{"formula": "CuTe", "sg": "P4/nmm, no. 129", "case": "spin polarisation off", "xc": "r2SCAN+rVV10", "volume [Å^3/atom]": 22.7, "measured": "CuTe (Pmmn): volume = 22.45 Å³/atom (diffraction)"}
{"formula": "Cu₅MgO₈", "sg": "P2₁/c, no. 14", "xc": "DFT-r2SCAN", "volume [Å^3/atom]": 10.1}
{"formula": "CaYTiNbO₆", "sg": "Cc, no. 9", "xc": "DFT-r2SCAN", "volume [Å^3/atom]": 11.8}
{"formula": "YNiTiS5", "sg": "R3", "xc": "r2SCAN+rVV10", "volume [Å^3/atom]": 20.4}
{"formula": "Nb₂VN₃", "sg": "P-6m2, no. 187", "xc": "DFT-r2SCAN", "volume [Å^3/atom]": 10.2}
{"formula": "YRhWO₆", "sg": "P2₁/c, no. 14", "xc": "DFT-r2SCAN", "volume [Å^3/atom]": 11.8}
{"formula": "Al₂Sn₃N₄", "sg": "P3m1, no. 156", "xc": "r2SCAN+rVV10", "volume [Å^3/atom]": 16.9}
{"formula": "Sc(AsF₆)F₂", "sg": "P-1, no. 2", "xc": "DFT-r2SCAN", "volume [Å^3/atom]": 13.9}